Calculated properties

| formula | space group | system | lab value | theory | remark | result |
|---|---|---|---|---|---|---|
| Ta2VC3 | Immm | +1.5% biaxial strain in the (100) plane | - | SCAN | - | theoretical bandgap 0.00 eV |
| orthorhombic Bi₂TiAlO₆ | Amm2 | - | - | PBEsol | - | net magnetization 0.05 μ_B/atom |
| hexagonal TiMoN₂ | P6̄m2 | - | - | MACE-MPA-0 (machine-learned potential) | without LO-TO splitting | highest optical phonon frequency at Γ 384 1/cm |
| trigonal Ni₅CuSn₆ | P3̄m1 | - | - | SevenNet-l3i5 (machine-learned potential) | without LO-TO splitting | highest optical phonon frequency at Γ 257 1/cm |
| rhombohedral lithium metaarsenite | R3̄m | - | - | PBE | - | electron effective mass 0.41 m0 |
| tetragonal Cu₃In₂GaSe₆ | P4̄m2 | -0.5% biaxial strain in the (001) plane | - | revPBE+D3(BJ) | - | atomic volume 23.3 Å³ per atom |
| orthorhombic FeCoNi₂ | Pmmm | -2% biaxial strain in the (001) plane | - | SevenNet-l3i5 (machine-learned potential) | - | energy relative to the unstrained structure 10.71 meV per atom; average of the two in-plane principal stresses (tension taken as positive) -7.904 GPa |
| rhombohedral LaBiAl₂O₆ | R32 | at 7.5 GPa | - | LAK | - | electron effective mass 0.33 m0 |
| wurtzite cadmium selenide | P6₃mc | - | band gap 1.7 eV (300 K) | GLLB-SC | - | theoretical minimum direct band gap 1.521 eV |
| EuRe2BSi | Cmcm | - | - | PBE+U | - | maximum atom-resolved spin moment 6.630 μB |
| monoclinic Al₅InN₆ | P2/m | - | - | PBEsol0 | - | theoretical bandgap 5.26 eV |
| rhombohedral ScGaAl₂O₆ | R3 | - | - | SevenNet-l3i5 (machine-learned potential) | - | E_f -2.81 eV atom⁻¹ |
| cubic hafnium monosilicide | Fm3̄m | - | HfSi (Pnma): volume 16.97 Å³/atom (diffraction) | PBEsol | - | atomic volume 18.6 Å³ per atom |
| rocksalt germanium monosulfide | - | - | GeS (B16, Pnma): band gap 1.77 eV | PBE0 | doubtful: the step to a band edge, which was taken from another method's bands, may not hold here | theoretical bandgap 0.44 eV |
| MgZnO2 | Cm | -2% biaxial strain in the (001) plane | - | PBEsol | - | atomic volume 11.6 Å³ per atom |
| tetragonal Bi₂CoAlO₆ | P4/mmm | - | - | PBE | - | theoretical bandgap 0.00 eV |
| rhombohedral Li₄TaIr₃O₈ | R3̄m | - | - | PBEsol | - | near-E_F spin polarization 43.96 % |
| trigonal Ga₂PAs | P3m1 | - | - | r2SCAN+D4 | without LO-TO splitting | highest optical phonon frequency at Γ 363 1/cm |
| NbC | F-43m | - | NbC (NaCl type, Fm-3m): bulk modulus 311 GPa | PBEsol | - | incompressibility 219 GPa |
| ReO3-type tungsten trioxide | - | +2% uniaxial strain along [001], other dimensions held | - | MACE-MPA-0 (machine-learned potential) | - | softest optical mode frequency at q = 0 (negative if unstable) -229.7 1/cm |
| tetragonal BaRhAgAs₂ | I4̄m2 | - | - | PBE | - | a-axis lattice constant 4.430 Å; crystallographic density D_x 7.205 g/cm3; mean distance to the closest neighbouring atom 2.769 Å; minimum first-shell coordination distance d_min of As 2.582 Å; longest As bond length in the first coordination shell 2.582 Å |
| HfTiSn2O8 | P3m1 | +1.5% uniaxial strain along [0001] | - | PBE | - | a-axis lattice constant 6.193 Å; unit-cell parameter c 10.35 Å; crystallographic density D_x 2.858 g/cm3; mean distance to the closest neighbouring atom 1.885 Å; minimum first-shell coordination distance d_min of Hf 1.923 Å; longest Hf bond length in the first coordination shell 1.955 Å |
| Co2MnTi | Fm-3m | - | - | PET-OMat-S (machine-learned potential) | - | atomic volume 12.5 Å³ per atom |
| orthorhombic CrW₂CN₂ | Amm2 | +1% uniaxial strain along [100] | - | PBEsol | - | density of states N(E) averaged over approximately E_F ± 0.2 eV 0.478 states/eV per atom; energy relative to the unstrained structure 2.538 meV per atom; uniaxial normal stress (compression negative) 8.619 GPa |
| tetragonal TiVO₄ | I4̄m2 | on the lattice of TiNbO4 | - | PBE | - | mean distance to the closest neighbouring atom 1.990 Å; avg. NN distance at the V site (6 neighbors) 1.995 Å |
| diphosphorus triselenide | - | atomically thin sheet, +2% uniaxial strain in its plane, at right angles to a shortest lattice vector | - | PBEsol | - | IP 5.39 eV |
| BaCuRuAs2 | I-4m2 | +0.5% biaxial strain in the (001) plane | - | PBE | - | density of states N(E) averaged over approximately E_F ± 0.2 eV 0.733 states/eV per atom; energy relative to the unstrained structure 0.249 meV per atom; average of the two in-plane principal stresses (tension taken as positive) 0.435 GPa |
| rhombohedral Co₃PdSi₄ | R3 | - | - | GFN1-xTB (tight binding) | without LO-TO splitting | highest optical phonon frequency at Γ 380 1/cm |
| rhombohedral Hf₂Zr₃C₅ | R3̄m | - | - | PET-OMAD-S (machine-learned potential) | - | C44 174.5 GPa |
| hexagonal yttrium oxide | P6/mmm | started as P321 | Y2O3 (Ia-3): highest zone-centre phonon 592 cm⁻¹ (powder, Raman) | PBEsol | without LO-TO splitting | highest optical phonon frequency at Γ 645 1/cm |
| monoclinic HfMoO₅ | C2/m | -2.4% uniaxial strain along [100] | - | PET-OMat-S (machine-learned potential) | - | atomic volume 14.5 Å³ per atom |
| trigonal InBN₂ | P3m1 | - | - | LAK | - | atomic volume 10.9 Å³ per atom |